Bi2O2Se (I4/mmm): calculated and measured properties

Static dielectric constant. Measurements give 500 (single crystal, in the basal plane, infrared reflectivity fit) and 510 (in the basal plane, oscillator fit to far-infrared reflectivity). Calculations give 680 with r2SCAN, 117 with LDA, 115 with revPBE+D3, 143 with PBE+D3, 142 with PBEsol, 203 with HSEsol, 237 with r2SCAN+rVV10, 268 with r2SCAN+D3, 129 with HSE06+D3 and 347 with r2SCAN+D4.

Electron mass. Experiment gives 0.14 m_e (body-centred tetragonal, single crystal, in the basal plane, 10 K, ARPES), 0.17 m_e (tetragonal anti-ThCr2Si2 type, single crystal, in the basal plane, Shubnikov-de Haas), 0.37 m_e (along c) and 0.13 m_e (in the basal plane, Shubnikov-de Haas oscillations). Calculations give 0.167 m_e with PW91, 0.208 m_e with HISS+SOC, 0.171 m_e with OFR2, 0.165 m_e with PBE, 0.16 m_e with PBEsol+D3(BJ), 0.19 m_e with r2SCAN, over all directions, 0.208 m_e with HLE17, 0.159 m_e with PBE+D4, 0.147 m_e with LDA, 0.186 m_e with HSE06, 0.166 m_e with N12, 0.162 m_e with LDA (VWN), 0.186 m_e with r2SCAN and 0.159 m_e with PBEsol.

Lattice thermal conductivity at 300 K. Experiment gives 1 W/(m K) (thermal conductivity, polycrystal, 295 K, measured total). Calculations give 2.108 W/(m K) with PET-MAD-S 1.6 (machine-learned potential), 2.438 W/(m K) with PET-OMAD-S (machine-learned potential), 2.644 W/(m K) with PBEsol and 1.641 W/(m K) with r2SCAN.